Calculated properties

| formula | symmetry | case | method | remark | result | lab value |
|---|---|---|---|---|---|---|
| Zr₃Ta₅C₈ (zirconium tantalum carbide) | R-3m | - | DFT (PBE) | - | electronic density of states near the Fermi level (within about 0.4 eV) 0.280 states/eV per atom | - |
| gallium phosphide | - | - | PBEsol+D3 | - | volume 20.2 Å³/atom | volume 20.24 Å³/atom (diffraction) |
| Na₄PtPdF₁₂ (sodium platinum palladium fluoride) | R-3m | - | DFT (PBE) | - | E_form -1.99 eV/atom | - |
| Pt₅InP (platinum indium phosphide) | P4/mmm | (110)-plane biaxial strain: +1% | DFT (PBE) | - | volume 16.3 Å³/atom | - |
| ordered ZrSSe₀.₂₅Te₀.₇₅ | R3m | - | PET-MAD-S 1.6 (machine-learned potential) | - | G_H 22.35 GPa; Hill Young's modulus E_H 55.96 GPa; C11 74.28 GPa; C12 24.08 GPa; C13 18.92 GPa; C33 66.87 GPa | - |
| ordered Cd₀.₅Zn₀.₅Te | P-4m2 | - | DFT (PBE) | - | mass density 5.476 g cm⁻³; mean nearest-neighbour distance 2.738 Å; cell parameter a 4.513 Å; c-axis lattice parameter 6.447 Å; average Te-site bond length (4 nearest neighbors) 2.775 Å | - |
| Sr2TiSnO6 | Fm-3m | +2% biaxial strain in the (001) plane, other dimensions held | DFT (PBEsol) | - | mean nearest-neighbour distance 2.148 Å; shortest Sn nearest-neighbour distance 2.037 Å; longest Sn bond length in the first coordination shell 2.073 Å | - |
| ordered Zr₀.₅Ti₀.₅As | P3m1 | P3m1 ordered phase, 23% dissimilar pairs | DFT (PBEsol) | - | E_form -1.09 eV/atom | - |
| CrOBr | - | sheet | hybrid DFT (HSE06) | - | electron affinity χ 3.97 eV | - |
| Sc₂InN₃ (scandium indium nitride) | P-3m1 | - | DFT (PBE) | - | lowest optical phonon frequency at Γ (imaginary shown as negative) 112.2 cm-1; orientationally averaged electronic relative permittivity ε_r,∞ 9.552 | - |
| aluminum antimonide | Cmcm | - | PET-OMAD-S (machine-learned potential) | doubtful: it relaxed to a cell whose proportions differ from the given one's by over 8% | E_form 0.01 eV/atom | AlSb (cubic, F-43m): formation enthalpy -50.2 kJ/mol (298 K) |
| Na2In2GeS6 | Cc | +1.5% uniaxial strain along [100] | PET-OMAD-S (machine-learned potential) | - | volume 25.3 Å³/atom | unstrained Na2In2GeS6 (Cc): volume 25.07 Å³/atom (293 K, diffraction) |
| CuSnZn₂O₄ (copper tin zinc oxide) | C2/m | - | PET-OMat-S (machine-learned potential) | - | volume 13.3 Å³/atom | - |
| AgFeInF₆ (silver iron indium fluoride) | P321 | - | DFT (r2SCAN) | - | net spin moment 0.45 μB/atom | - |
| ordered Sn₀.₅GeSi₁.₅N₄ | Pm | (001)-plane biaxial strain: -1.2% | MACE-MPA-0 (machine-learned potential) | - | strain energy per atom 3.079 meV/atom; average of the two in-plane principal stresses (tension taken as positive) -3.437 GPa | - |
| La-Pt-Al-Sn compound La₂PtAlSn₂ | Imm2 | (001)-plane biaxial strain: +1.6% | DFT (PBE) | - | volume 27.4 Å³/atom | - |
| PbAu₂Se₄ (lead gold selenide) | I4₁/a | - | MACE-MPA-0 (machine-learned potential) | - | E_form -0.17 eV/atom | - |
| ordered NiGe₀.₅Si₀.₅ | Pmc2₁ | (010)-plane biaxial strain: +3% | MACE-MPA-0 (machine-learned potential) | - | volume 13.2 Å³/atom | - |
| ordered Sn₀.₂₅Ge₀.₅Si₀.₂₅O₂ | Cmm2 | (001)-plane biaxial strain: -2% | DFT (PBE) | - | average electron effective mass 0.24 mₑ | - |
| BaPbHf₂O₆ (barium lead hafnium oxide) | Pmm2 | - | SevenNet-l3i5 (machine-learned potential) | - | E_form -2.97 eV/atom | - |
| Mo₃ReS₈ (molybdenum rhenium sulfide) | Pmm2 | +1% [001] uniaxial strain | GFN1-xTB (tight binding) | doubtful: it relaxed to a cell whose proportions differ from the given one's by over 8% | electronic density of states near the Fermi level (within about 0.4 eV) 0.233 states/eV per atom; strain energy per atom 0.501 meV/atom; σ (uniaxial, tension positive) 1.026 GPa | - |
| Cs₂K₃LiO₂Te | P-4m2 | - | MS2 | - | calculated E_gap 0.87 eV | - |
| boron nitride | P-6m2 | (0001)-plane biaxial strain: +1% | DFT (LDA) | - | strain energy per atom 5.918 meV/atom; average of the two in-plane principal stresses (tension taken as positive) 10.64 GPa | - |
| gallium arsenide | - | -4.5% [111] uniaxial strain | GW (G₀W₀@PBE) | doubtful: the step to a band edge, which was taken from another method's bands, may not hold here | calculated direct band gap 0.277 eV | unstrained GaAs (F-43m): band gap 1.35 eV (direct) |